Computed values

## SnPb3Te4 (Pm-3m, no. 221)
MACE-MPA-0 (machine-learned potential) results
volume per atom: 35 Å³/atom

## ScGaO3 (R-3, no. 148)
revPBE results
remark: doubtful: it includes the strain energy of another functional's geometry
enthalpy of mixing ΔH_mix from the R-3 end members Ga2O3 and Sc2O3: -11.00 meV/atom

## (11-20) ordered In0.4Ga0.6As surface (R3m, no. 160), d_slab = 8.2 Å
DFT (LDA) results
VBM depth below vacuum: 5.0 eV

## rock-salt YbS (Fm-3m), (001) surface, 14.1 Å film
PET-OMat-S (machine-learned potential) results
specific surface energy: 0.4 J m-2

## (11-20) lithium thiogallate surface (P3m1, no. 156), d_slab = 11.4 Å
DFT (LDA) results
remark: doubtful: it includes the strain energy of another functional's geometry
specific surface energy: 0.4 J m-2

## HfSiC2 (R3m), neutral Si-on-Hf antisite, 28-atom cell, from the pure elements
DFT-r2SCAN results
formation energy: 0.3 eV

## GeSe2 (Fdd2), (100) surface, 9.8 Å film
revTPSS results
calculated bandgap: 1.3 eV
measured: bulk GeSe2 (P21/c): band gap 2.74 eV (at an unstated temperature)

## ordered InTe0.5Se0.5 (Cm, no. 8)
PBE+D3(BJ) results
volume per atom: 32 Å³/atom

## (001) WGeSi surface (Cmcm, no. 63), d_slab = 11.5 Å
DFT-PBE results
remark: doubtful: it includes the strain energy of another functional's geometry
specific surface energy: 1.9 J m-2

## SiO2 (Pna21), (010) surface, 17.8 Å film
PBE0@PBE results
calculated direct gap Eg,dir: 6.470 eV
measured: bulk SiO2 (P42/mnm): optical gap 8.75 eV (single crystal, 290 K, optical absorption threshold)

## Sb2Se3 (Pnma), sheet, 2 layers
vdW-DF-cx results
VBM depth below vacuum: 5.0 eV
measured: Sb2Se3 (orthorhombic, Pbnm setting, Pnma): ionisation energy 5.13 eV ((100) face, XPS valence band edge and secondary electron cut-off)

## 2H-WSSe (P63mc, no. 186), two-dimensional crystal, N = 2 layers
r2SCAN+D3(BJ) results
conduction-band effective mass: 0.33 m_0